We ran PBE+U on BaTbMn2O5 [No. 129] and found that its a-axis lattice constant is 5.618 Å and its unit cell dimension c is 7.766 Å.
When W3ReSe8 [No. 187] is calculated with HSE06, the maximum local spin moment is 0.763 μ_B.
We ran PET-OMat-S (machine-learned potential) on ZrTa6C7 [No. 166] (+0.75% biaxial strain in the (0001) plane) and found that its elastic strain energy is 2.099 meV/atom and its mean biaxial stress (tension positive) is 3.890 GPa.
We ran PBE+U on NaFeTiO4 [No. 62] and found that its E_f is -2.56 eV atom⁻¹.
We ran HSE06@PBE on Li2SrTa2O7 [No. 139] (-1.5% uniaxial strain along [001]) and found that its calculated bandgap is 3.99 eV. Experiment gives unstrained Li2SrTa2O7 (I4/mmm) a band gap of 3.9 eV (powder, diffuse reflectance).
When spinel CdCr2Se4 [Fd-3m] is calculated with PET-OMat-S (machine-learned potential), the E_f is -0.57 eV atom⁻¹.
We ran PBE0 on ordered Ga0.5Al1.5O3 [No. 146] and found that its calculated bandgap is 7.45 eV. Experiment gives Ga0.5Al1.5O3 (alloy, R-3c) a band gap of 7.88 eV (film, XPS energy-loss onset).
When LiBGeO4 [No. 82] (+4.5% shear strain between [110] and [001]) is calculated with PBE, the calculated bandgap is 4.47 eV.
When BaPbOS [R3m] (-2% uniaxial strain along [0001]) is calculated with PBE, the elastic strain energy is 1.815 meV/atom and the axial stress under uniaxial loading (tensile positive) is -1.082 GPa.
When BaPI [No. 9] (+2.4% biaxial strain in the (010) plane, other dimensions held) is calculated with PET-OMat-S (machine-learned potential) (remark: without LO-TO splitting), the highest-frequency Γ mode without LO–TO splitting is 176 cm⁻¹.
When HfZn [No. 221] is calculated with PET-OMat-S (machine-learned potential) (remark: without LO-TO splitting), the highest-frequency Γ mode without LO–TO splitting is 159 cm⁻¹.
When LuYAl2O6 [No. 123] is calculated with LDA, the calculated bandgap is 2.89 eV.
When ordered W0.25Mo0.75Ru3 [No. 25] is calculated with PET-OMat-S (machine-learned potential) (remark: without LO-TO splitting), the highest-frequency Γ mode without LO–TO splitting is 214 cm⁻¹.
When Pt2Al3 [P-3m1] is calculated with SCAN, the density of states within about 0.2 eV of the Fermi energy is 0.166 states/eV per atom.
We ran HSEsol on half-Heusler DyPtBi and found that its maximum local spin moment is 4.975 μ_B.
When As2FeAlO6 [No. 160] is calculated with PET-OMat-S (machine-learned potential), the bulk modulus B is 90 GPa.